Pd2Ni2GeSi (P4mm) was studied in r2SCAN+rVV10, where its cell volume per atom equals 12.9 Å3/atom.
Within AM05, ScRhCd4 (F-43m) is found to have a cell volume per atom of 19.0 Å3/atom.
NiAs-type MgTe was studied in PET-MAD-S 1.6 (machine-learned potential), where its cell volume per atom equals 26.3 Å3/atom. Measurements on MgTe (P63mc) find a volume of 33.00 Å³/atom (diffraction).
HfZrSi2O8 (I-4m2) was studied in DFT (r2SCAN), where its cell volume per atom equals 10.9 Å3/atom.
Within MACE-MPA-0 (machine-learned potential), Ru3Co2Al5 (P4/mmm) is found to have a cell volume per atom of 12.9 Å3/atom.
Ba2AgSi (R3m) was studied in r2SCAN+SOC, where its cell volume per atom equals 41.4 Å3/atom.
Within DFT (r2SCAN), Sn3Ge (P-4m2) is found to have a cell volume per atom of 32.0 Å3/atom.
Within DFT (r2SCAN), CsMgP (P4/nmm) is found to have a cell volume per atom of 29.2 Å3/atom.
Within DFT (PBEsol), SnSi4C5 (Imm2) is found to have a cell volume per atom of 11.3 Å3/atom.
Within vdW-DF2, LuAsO4 (I41/a) is found to have a cell volume per atom of 12.2 Å3/atom. In the lab, LuAsO4 (I41/amd) shows a volume of 12.53 Å³/atom (diffraction).
Rb2CsIrO6 (Fm-3m) was studied in SevenNet-0 (machine-learned potential), where its cell volume per atom equals 21.1 Å3/atom.
Within HSEsol, zinc blende HgTe (+1% [111] uniaxial strain) is found to have a cell volume per atom of 34.2 Å3/atom. Measurements on unstrained HgTe (F-43m) find a volume of 33.50 Å³/atom (diffraction).